Simulation summary

Calculations on C8H20AuF6N4P (space group C2/m) with r2SCAN+D3(BJ) (remark: doubtful) yield a mean electron effective mass of 1.90 electron masses.

With SevenNet-l3i5 (machine-learned potential), we obtain for La4InSbSe2 (space group P2/m, no. 10) a formation energy of -1.41 eV per atom.

With DFT (PBEsol), we obtain for SnGe5SeTe5 (space group Cm, no. 8) (+3% uniaxial strain along [001]) (remark: doubtful: the cells may differ in a second way, such as a distortion that only some of them made, so their differences needn't come from the stated change) a volume of 26.4 Å³ per atom.

Calculations on Be4Mg2SeTe5 (space group Cm, no. 8) (at 2 GPa) with PET-MAD-S 1.6 (machine-learned potential) yield a volume of 24.1 Å³ per atom.

Calculations on NdPd2Sn2 (space group I4/mmm, no. 139) (on the lattice of NdPd2Ge2) with HSE06 hybrid DFT (remark: doubtful: the cell isn't fully relaxed) yield a net magnetic moment of 0.62 μB per atom.

Calculations on CaAs2O4 (space group I4/mmm, no. 139) with SevenNet-0 (machine-learned potential) yield a volume of 13.8 Å³ per atom.

With PBEsol+SOC, we obtain for Tb2O2Te (space group I4/mmm, no. 139) a largest spin moment on one atom of 5.718 μB and a largest orbital moment on one atom, in size of 1.830 μB.

With LAK, we obtain for Mg3Ag2P2S (space group P4/mmm, no. 123) (at 16 GPa) a density of states within about 0.2 eV of the Fermi level of 0.369 states/eV per atom.

Calculations on MgPb3S4 (space group C2/m) with DFT-LDA yield a mean electron effective mass of 0.25 electron masses.

With r2SCAN meta-GGA, we obtain for La2YBiTe2 (space group Imm2, no. 44) a longest distance from Te to its first shell of neighbours of 3.285 Å.

Calculations on Ag2CaCl4 (space group C2/m, no. 12) (on the lattice of Ag2CaBr4) with r2SCAN meta-GGA yield a shear modulus (Hill average) of 5.81 GPa, a Young's modulus (Hill average) of 14.32 GPa, a Poisson's ratio (Hill average) of 0.233, a longitudinal speed of sound in a polycrystal of 2.308 km/s and a transverse speed of sound in a polycrystal of 1.361 km/s.

With DFT-LDA, we obtain for Y2AgZn4Ga3 (space group P-4m2, no. 115) a volume of 17.2 Å³ per atom.

With r2SCAN+D3(BJ), we obtain for P (space group R-3m, no. 166) (at 4 GPa) a calculated band gap of 1.01 eV. Measurements on P (black phosphorus (orthorhombic), Cmce) at ambient pressure find a band gap of 0.33 eV (4.4 K, scanning tunneling spectroscopy).

With MACE-MPA-0 (machine-learned potential), we obtain for Ti4PdPtNi2Si4 (space group Pm, no. 6) a shear modulus (Hill average) of 58.53 GPa, a Young's modulus (Hill average) of 155.5 GPa, a Poisson's ratio (Hill average) of 0.328, a longitudinal speed of sound in a polycrystal of 6.008 km/s, a transverse speed of sound in a polycrystal of 3.039 km/s and an elastic Debye temperature of 404.4 K.

With r2SCAN meta-GGA, we obtain for Ti2Ni3Cu3 (space group R32) a lattice constant a of 6.776 Å, a lattice constant c of 7.376 Å, a density of 7.854 g/cm³ and a mean distance to the nearest neighbour of 2.385 Å.

Calculations on La2CoAg (space group P2/m) with r2SCAN meta-GGA yield a volume of 24.4 Å³ per atom.

With DFT (PBEsol), we obtain for In3PAs2 (space group Imm2, no. 44) (-1.6% biaxial strain in the (001) plane) an energy relative to the unstrained cell of 3.540 meV/atom and a mean in-plane stress, positive in tension of -1.312 GPa.

With DFT (PBEsol), we obtain for As9Se4S2 (space group P-1, no. 2) a density of states within about 0.4 eV of the Fermi level of 0.322 states/eV per atom.

Calculations on Mn2CoIn (space group F-43m, no. 216) (+2.4% biaxial strain in the (001) plane, other dimensions held) with DFT (PBEsol) (remark: doubtful) yield a density of states within about 0.2 eV of the Fermi level of 0.721 states/eV per atom, a mean Fermi velocity of 1.837 10⁵ m/s, a spin polarisation near the Fermi level of -2.80 %, a largest spin moment on one atom of 3.235 μB, an energy relative to the unstrained cell of 12.37 meV/atom and a mean in-plane stress, positive in tension of 5.579 GPa.

Calculations on MoPt2Se5Te (space group Cm, no. 8) (-0.75% uniaxial strain along [010]) with PBE0 (remark: doubtful) yield a calculated smallest direct gap of 1.041 eV.

With MS2, we obtain for GaAlPAs (space group Pmm2, no. 25) a volume of 21.7 Å³ per atom.

With r2SCANh, we obtain for Fr5BrClI3 (space group P1, no. 1) (Cm order with 42% unlike pairs) a calculated band gap of 4.57 eV.

Calculations on α-BiFeO3 with MACE-MPA-0+D3(BJ) (machine-learned potential) yield a volume of 12.8 Å³ per atom. When it is measured, the volume is 12.36 Å³/atom (296 K, diffraction).

With HSE06 hybrid DFT, we obtain for NiMoF6 (space group R-3, no. 148) (-1.2% uniaxial strain along [0001]) a volume of 13.6 Å³ per atom.